Calculated properties

When Mg5S4Se in I4/mmm is calculated with r²SCAN, the a is 3.715 angstrom, the lattice constant c is 26.23 angstrom, the ρ is 3.017 g/cc and the ⟨d_NN⟩ is 2.581 angstrom.
When the potassium barium tantalum oxide K2BaTa2O7 in I4/mmm (P = 16 GPa) is calculated with HSE06, the a is 3.903 angstrom, the lattice constant c is 20.79 angstrom, the ρ is 7.229 g/cc, the ⟨d_NN⟩ is 2.071 angstrom, the shortest O nearest-neighbour distance is 1.817 angstrom and the maximum first-shell bond length around oxygen is 2.119 angstrom.
When HfZr3 in Pmm2 is calculated with PBEsol, the a is 3.181 angstrom, the b-axis length is 5.084 angstrom, the lattice constant c is 5.505 angstrom, the ρ is 8.434 g/cc and the ⟨d_NN⟩ is 3.134 angstrom.
We ran r²SCAN on Bi2Na2O2SSe in P4mm and found that its a is 4.039 angstrom, its lattice constant c is 9.394 angstrom, its ρ is 6.577 g/cc, its ⟨d_NN⟩ is 2.535 angstrom, its shortest Na nearest-neighbour distance is 2.695 angstrom and its maximum first-shell bond length around sodium is 2.856 angstrom.
When the cesium rubidium bromide Cs3RbBr4 in Cmmm (+1% uniaxial deformation along [001]) is calculated with r²SCAN, the a is 10.16 angstrom, the b-axis length is 14.44 angstrom, the lattice constant c is 5.155 angstrom, the ρ is 3.531 g/cc, the ⟨d_NN⟩ is 3.576 angstrom and the shortest Cs nearest-neighbour distance is 3.612 angstrom.
When thortveitite (Sc2Si2O7) is calculated with r²SCAN, the a is 6.524 angstrom, the b-axis length is 8.520 angstrom, the lattice constant c is 4.694 angstrom, the ρ is 3.368 g/cc, the ⟨d_NN⟩ is 1.710 angstrom and the β (conventional cell) is 102.7 deg. In experiments on it, a = 6.503, b = 8.498, c = 4.682 Å (structure refinement, on the paper's own axes) and the density is 3.3 g/cm³ (thortveitite).
We ran r²SCAN on BaMg2Cu2 intermetallic in I4/mmm (-0.75% uniaxial deformation along [001]) and found that its a is 4.412 angstrom, its lattice constant c is 12.09 angstrom, its ρ is 4.416 g/cc, its ⟨d_NN⟩ is 2.838 angstrom, its shortest Ba nearest-neighbour distance is 3.381 angstrom and its maximum first-shell bond length around barium is 3.742 angstrom.
When In3Ni3Rh3ScY2 in Imm2 (+1% biaxial strain parallel to (010)) is calculated with r²SCAN, the a is 4.659 angstrom, the b-axis length is 13.73 angstrom, the lattice constant c is 6.444 angstrom, the ρ is 8.477 g/cc, the ⟨d_NN⟩ is 2.739 angstrom and the shortest Rh nearest-neighbour distance is 2.680 angstrom.
When Al4GaPSb4 in R3m is calculated with r²SCAN, the a is 4.264 angstrom, the lattice constant c is 52.28 angstrom, the ρ is 4.210 g/cc, the ⟨d_NN⟩ is 2.574 angstrom, the shortest P nearest-neighbour distance is 2.379 angstrom and the maximum first-shell bond length around phosphorus is 2.545 angstrom.
When the indium gallium aluminum nitride InGaAl2N4 in I-4 (+1.5% biaxial strain parallel to (001)) is calculated with r²SCAN, the a is 4.638 angstrom, the lattice constant c is 8.880 angstrom, the ρ is 5.121 g/cc, the ⟨d_NN⟩ is 1.939 angstrom, the shortest N nearest-neighbour distance is 1.893 angstrom and the maximum first-shell bond length around nitrogen is 2.147 angstrom.
We ran HSE06 on the francium cesium lead fluoride FrCsPb2F6 in Fm-3m and found that its a is 9.755 angstrom, its ρ is 6.328 g/cc, its ⟨d_NN⟩ is 2.641 angstrom, its shortest Pb nearest-neighbour distance is 2.439 angstrom and its maximum first-shell bond length around lead is 2.439 angstrom.
When CaNiCN in P4/nmm is calculated with r²SCAN, the a is 3.443 angstrom, the lattice constant c is 7.414 angstrom, the ρ is 4.716 g/cc and the ⟨d_NN⟩ is 1.788 angstrom.
When Al2NP in Pmc21 (-3% uniaxial deformation along [010]) is calculated with r²SCAN, the a is 3.501 angstrom, the b-axis length is 5.859 angstrom, the lattice constant c is 5.653 angstrom, the ρ is 2.834 g/cc, the ⟨d_NN⟩ is 2.017 angstrom and the shortest N nearest-neighbour distance is 1.902 angstrom.
We ran r²SCAN on Cd2Hg2SeTe3 in P3m1 and found that its a is 4.572 angstrom, its lattice constant c is 14.98 angstrom, its ρ is 6.658 g/cc and its ⟨d_NN⟩ is 2.778 angstrom.
We ran HSE06 on KNa2P in Pmmn (+0.75% biaxial strain in the (001) plane) and found that its a is 4.960 angstrom, its b-axis length is 6.493 angstrom, its lattice constant c is 7.014 angstrom, its ρ is 1.706 g/cc, its ⟨d_NN⟩ is 3.056 angstrom and its shortest P nearest-neighbour distance is 2.920 angstrom.
We ran r²SCAN on RhAg4 intermetallic in I4/m and found that its a is 6.361 angstrom, its lattice constant c is 4.070 angstrom, its ρ is 10.78 g/cc, its ⟨d_NN⟩ is 2.830 angstrom, its shortest Rh nearest-neighbour distance is 2.844 angstrom and its maximum first-shell bond length around rhodium is 2.853 angstrom.